crystal & space group & experiment & method & remark & result \\
\hline
C12H24INaO6 & R-3 & - & HSE06 hybrid DFT & - & computed least direct gap 5.77 eV; computed band gap with spin-orbit coupling 5.46 eV; computed least direct gap with spin-orbit coupling 5.48 eV \\
Rb2KDyF6 & P21/c & - & HSE06 hybrid DFT & 4f levels left out & computed least direct gap 8.65 eV \\
Tl2NiNp3O12 & C2/m & - & r2SCAN meta-GGA & - & computed least direct gap 0.65 eV; computed band gap with spin-orbit coupling 0.42 eV \\
rock-salt YN & - & smallest direct gap 1.45 eV (powder, optical absorption edge), band gap 1.5 eV & HSE06 hybrid DFT & - & computed least direct gap 1.56 eV; computed band gap with spin-orbit coupling 1.08 eV \\